* Al2Cu intermetallic in #164, +3% biaxial strain in the (11-20) plane: EAM (force field) (remark: doubtful: it relaxed to a cell whose proportions differ from the given one's by over 8%) volume 15.6 Å3/atom [observed: unstrained Al2Cu (I4/mcm): volume = 14.96 Å³/atom (diffraction)]